DFT results

Calculations on monoclinic Ti2CSi (P2_1/m) with PBE yield a volume of 13.0 Å³/atom.
With MACE-MPA-0 (machine-learned potential), we obtain for tetragonal CdCoAs (P4/nmm) (remark: without LO-TO splitting) a highest zone-center phonon frequency of 212 cm-1.
With PBEsol, we obtain for a neutral Pb vacancy (site 4 of 5) in monoclinic Ti4HfPb5O15 (Cm) (25-atom cell, chemical potentials of the pure elements) a formation energy of 4.83 eV.
Calculations on Ge substituting for N (next to 3 Ga and 3 Sc) in YScGaN3 (P3m1) (1 in 12) with HSE06 yield a calculated gap between filled and empty levels of 0.000 eV.
Calculations on Au substituting for Pd (next to 2 Pd, 2 Pt and 6 Si) in PtPd2NiSi4 (Pm) (25% Au) with PBE yield a density of states within about 0.4 eV of the Fermi level of 0.298 states/eV per atom.
Calculations on HfOS (P213) with PBEsol yield a calculated band gap of 2.74 eV.
With LDA, we obtain for the (11-20) surface of TlBiSeTe (R3m) (4.3 Å film) an electron affinity of 3.85 eV.
With HSE06@PBE, we obtain for trigonal Al3GaN4 (P3m1) a calculated smallest direct gap of 4.508 eV. As measured, Al3GaN4 (alloy, P63mc) has a band gap of 5.2 eV (film, doped, 295 K, photoluminescence).
Calculations on the (100) surface of RbNaLi2O2 (Pmn21) (3.4 Å film) with PBE yield an electron affinity of 1.33 eV.
With PBE+D3(BJ), we obtain for CdHgZnS3 (Imm2) a calculated smallest direct gap of 0.793 eV.
Calculations on cubic In3Na (Fm-3m) with PET-OMat-S (machine-learned potential) (remark: doubtful: the cell and its end members may not have kept one structure) yield an energy of mixing from Na and In in the Im-3m structure of -113.7 meV/atom.
With MACE-MPA-0 (machine-learned potential), we obtain for Ni substituting for Co in Fe7Co (Im-3m) (1 in 4) a substitution energy of 0.23 eV.
With PBEsol, we obtain for substitutional Y on the Sr site in tetragonal ZrHfSr2O6 (I4/m) (1 of 6 replaced) a substitution energy of 1.44 eV.
With PBE, we obtain for a (100) slab of orthorhombic BiNiP (Pca2_1) (9.0-Å-thick slab) a work function of 4.05 eV.
With PBEsol, we obtain for monoclinic Al2B4P3N3 (C2) a formation energy of -0.30 eV/atom.
Calculations on an ultrathin sheet of TiGe3S4Se4 with PBEsol (remark: doubtful: the cell and its end members may not have kept one structure) yield an energy of mixing from TiSSe and GeSSe as such sheets of 32.20 meV/atom.